Simulation summary

Task: estimate the r²SCAN result for La₅Ru₃Ga₂ (space group I2₁3).
Answer: reflectance at 450 nm 55 %, reflectance at 550 nm 57 %, reflectance at 633 nm 55 % and reflectance at 650 nm 55 %

Task: estimate the r²SCAN result for CeRu₂B₂ (space group Fddd).
Answer: volume per atom 14.7 Å³/atom
When CeRu2B2 (F222) is measured, the volume is 14.73 Å³/atom (diffraction).

Task: estimate the r²SCAN result for La5Mg3 (space group P4/mmm) (remark: metallic, and in good metals electrons carry most of the heat).
Answer: ratio of bulk to shear moduli (K/G) 1.54, P-wave velocity VP 3.42 km s⁻¹, vt 2.02 km s⁻¹, average elastic wave velocity vm 2.24 km s⁻¹, Debye temperature (ΘD) 207 K and lower limit of lattice thermal conductivity 0.40 W/m·K

Task: estimate the r2SCAN+U result for Rb₂GaPuCl₆ (space group P2₁/c).
Answer: 5f orbital population per Pu atom (occupied states) 5.2, DOS-weighted average of E − E_VBM over occupied Pu 5f states -0.54 eV, 3p orbital population per Cl atom (occupied states) 5.5 and DOS-weighted average of E − E_VBM over occupied Cl 3p states -2.70 eV